Calculated properties

chalcopyrite CdSiAs2 (I-42d), at 4 GPa
functional: HSE06
unit cell dimension a: 5.824 angstrom
cell length c: 10.72 angstrom
density: 5.303 g/cm³
mean nearest-neighbor separation: 2.394 angstrom
shortest bond length from As to its first coordination sphere: 2.325 angstrom
longest As bond length in the first coordination shell: 2.603 angstrom
measured: CdSiAs2 (I-42d) at ambient pressure: a = 5.885, c = 10.881 Å (experimental value quoted from earlier work); CdSiAs2 (chalcopyrite, I-42d) at ambient pressure: density = 5.117 g/cm³ (X-ray)

ZrV2Te4 (Cm)
functional: MACE-MPA-0 (machine-learned potential)
remark: without LO-TO splitting
maximum zone-center phonon frequency (no LO-TO splitting): 202 cm^-1

N6 S2 Te1 Ti6 (P-31m), using the Zr6N6TeS2 cell parameters
functional: HSE06
computed electronic band gap: 0.00 eV

Al2 As3 In2 P1 (P3m1)
functional: r2SCAN
computed minimum vertical band gap: 1.011 eV

S8 Ti1 V1 Zr2 (P-3m1)
functional: BEEF-vdW
formation energy from the elements: -1.32 eV/atom

A15 Nb3Sn (Pm-3n), (001) in-plane biaxial strain of +1%
functional: r2SCAN
density: 8.791 g/cm³
mean nearest-neighbor separation: 2.694 angstrom
shortest bond length from Nb to its first coordination sphere: 2.601 angstrom
longest Nb bond length in the first coordination shell: 3.283 angstrom
lattice strain perpendicular to the (001) planes: -1.276 %
measured: unstrained Nb3Sn (Pm-3n): density = 8.92 g/cm³

Au4 Pd1 (Immm)
functional: PET-OMAD-S (machine-learned potential)
remark: without LO-TO splitting
maximum zone-center phonon frequency (no LO-TO splitting): 167 cm^-1

Co1 Mn1 P1 (P-62m), using the MnRhP cell parameters
functional: optB88-vdW
density of states N(E) averaged over approximately EF ± 0.2 eV: 0.642 states/eV per atom
spin polarization near EF: -51.85 %
largest local magnetic moment (spin contribution): 3.191 μB